Computed values

Crystal & Space group & Case & Theory & Remark & Result & expt. \\
\hline
α-Zn3(PO4)2 & C2/c & compare: elements & DFT-PBEsol & - & V_PBEsol 13.06 A^3/atom; E_f (PBEsol) -1.987 eV atom⁻¹ & volume 12.80 Å³/atom (diffraction); Zn3(PO4)2 (phase not stated): formation enthalpy -2899.5 kJ/mol, or -2.3116 eV/atom (298 K) \\
hexagonal BaThCd4 & P6/mmm & - & DFT-r2SCAN & - & calculated VBM–CBM gap 0.00 eV & - \\
BiMoO4 & Cmcm & - & Boltzmann equation in the hybrid HSE06 & without scattering by electrons; metallic, and in good metals electrons carry most of the heat; the lattice part leaves out scattering by electrons, so may be too high & κph anisotropy ratio (max/min, 300 K, HSE06-BTE) 2.84; lowest directional lattice thermal conductivity at 300 K from the Boltzmann transport equation with HSE06 1.78 W/(m K); orientation-averaged phonon thermal conductivity at 300 K calculated with the HSE06 hybrid functional 3.27 W/(m K) & - \\
orthorhombic YRu2SiC & Cmcm & (111) face & DFT-r2SCAN & - & γ_surf 2.08 J m⁻² & - \\
cubic NbRh7 & Fm-3m & (311) face & DFT-r2SCAN & - & γ_surf 2.67 J m⁻² & - \\
rhombohedral Cu9S5 & R-3m & - & DFT-r2SCAN & - & net spin moment 0.00 Bohr magnetons per atom & - \\
orthorhombic Cd3SeS2 & Cmc21 & - & r²SCAN+rVV10 & - & volume 26.1 A^3/atom & - \\
HfTi5C4 & Cm & - & DFT-r2SCAN & - & density 6.14 g cm⁻³; formation energy ΔEcp relative to the most competing phases 17 meV atom⁻¹; E_coh 6.92 eV atom⁻¹; total DOS at the Fermi energy 0.41 per eV per atom & - \\
trigonal Sb4PSe7 & P-3m1 & - & r²SCAN, for the best-conducting or the mean polarisation & above a zero of ε1 at 0.36 eV that is too damped to count & energy ħω_pl of the lowest plasma resonance (highest-conductivity or mean polarisation) 18.23 eV & - \\
Ta6Si5 & Ibam & - & DFT-r2SCAN & - & volume 15.5 A^3/atom & - \\
half-Heusler NbCoSb & F-43m & - & DFT-r2SCAN & - & largest site-resolved magnetic moment 0.63 μB; magnetisation μ0M 0.22 T; abs((N_↑ − N_↓)/(N_↑ + N_↓)) at EF 92 %; energy of the lowest non-ferromagnetic order relative to the ferromagnetic state 22 meV per magnetic atom & - \\
Zr3Ni3Sb4 & I-43d & - & AMSET without the carriers' screening of phonons (r²SCAN's bands fitted to HSE06's, with spin-orbit coupling) & - & ratio of POP to total scattering rate for electrons in the pristine crystal at T = 600 K 97 %; n-type power factor anisotropy at 600 K (AMSET, best-axis peak over worst-axis value at the same doping) 1.0; peak n-type thermoelectric power factor S²σ at 600 K along the most favorable axis, from AMSET 36.0 μW/(cm K²); electrical conductivity at an electron concentration of 10¹⁹ cm⁻³ and 600 K (AMSET) 216 S/cm; electron mobility at n = 10¹⁹ cm⁻³ and 600 K (AMSET) 135 cm²/Vs & - \\
NdRe2Ge2 & C2/m & - & phonons alone in r²SCAN, at 300 K & - & electron MFP at 300 K from r²SCAN 5.2 nm & - \\
orthorhombic LaPdCd2 & Cmcm & - & DFT-r2SCAN & - & ρph(300 K) along the best-conducting direction (r2SCAN, SOC-corrected where applicable) 20.19 μΩ·cm & - \\
cubic Ni7O8 & Fm-3m & - & r²SCAN+U & - & rigidity modulus 99 GPa; Young's modulus of elasticity 252 GPa & - \\
tetragonal Y4GeS3 & I4/mmm & - & DFT-r2SCAN & - & rigidity modulus 59 GPa; Young's modulus of elasticity 145 GPa & - \\